First-principles data

| Compound | Symmetry | Case | Method | Result | experiment |
|---|---|---|---|---|---|
| BaPt2Sb2 (barium platinum antimonide) | P4/nmm | - | r2SCAN | total magnetic moment per atom 0.00 μB per atom | - |
| NaMo3Te9 (sodium molybdenum telluride) | Cm | - | r2SCAN+rVV10 | mean atomic volume 29.7 Å^3/atom | - |
| MgPtF6 (magnesium platinum fluoride) | R-3 | - | r2SCAN | dimensionless Fröhlich parameter α (electrons) 5.57; Fröhlich coupling constant for holes 5.55; average LO phonon energy 64 meV; clamped-ion dielectric constant ε_∞ for polaron modeling 2.56; ε_static (polaron model input) 4.5 | - |
| LaSi2 (lanthanum silicide) | P6/mmm | - | r2SCAN | mean atomic volume 21.7 Å^3/atom | - |
| K2Ti(BO3)2 | R-3m | - | HSE06 | formation enthalpy -2.59 eV per atom | - |
| Sr-Ir-Al compound SrIr3Al2 | P6/mmm | - | PBEsol, harmonic | minimum PBEsol ω_opt at Γ (< 0 if imaginary) -90 cm^-1; highest Γ-point phonon frequency without LO-TO splitting (PBEsol) 416 cm^-1; minimum phonon wavenumber over wave vectors that double the unit cell (DFT-PBEsol, negative when imaginary) -72 cm^-1; most negative phonon frequency (PBEsol, 0 if no imaginary modes) -90 cm^-1; upper edge of the PBEsol phonon spectrum 441 cm^-1 | - |
| KTl2TaSe4 (potassium thallium tantalum selenide) | I-42m | - | HSE06 | computed energy band gap 2.81 eV | - |
| β-Li3VO4 | - | - | r2SCAN, of the electrons alone, at long wavelengths | optical refractive index 1.750; double refraction 0.049 | - |
| ScMo3C4 | Pm-3m | - | r2SCAN | formation enthalpy -0.15 eV per atom | - |
| CsLiHfSe3 | Cmcm | - | r2SCAN | D_calc 5.62 g cm⁻³; E_hull (compound itself excluded from the hull) 6 meV/atom; cohesion energy 4.27 eV per atom | - |
| Ac3Cu2Ge4 (actinium copper germanide) | C2/m | (1 1 2) slab | r2SCAN | E_surf 0.94 J m⁻² | - |
| Ca-Au compound CaAu2 | P6/mmm | - | r2SCAN | mean atomic volume 22.6 Å^3/atom | CaAu2 (Imma): volume = 21.88 Å³/atom (diffraction) |
| HfZrN2 (hafnium zirconium nitride) | R-3m | - | PBEsol | electrical resistivity at 300 K 12.7 μΩ cm | - |
| SnClF3 | I4mm | - | rev-vdW-DF2 | formation enthalpy -2.10 eV per atom | - |
| LiN2 | P63/mmc | - | r2SCAN | mean atomic volume 9.7 Å^3/atom | - |
| Li3YSb2 (lithium yttrium antimonide) | P-3m1 | - | r2SCAN | D_calc 4.57 g cm⁻³; E_hull (compound itself excluded from the hull) -16 meV/atom; cohesion energy 3.30 eV per atom | - |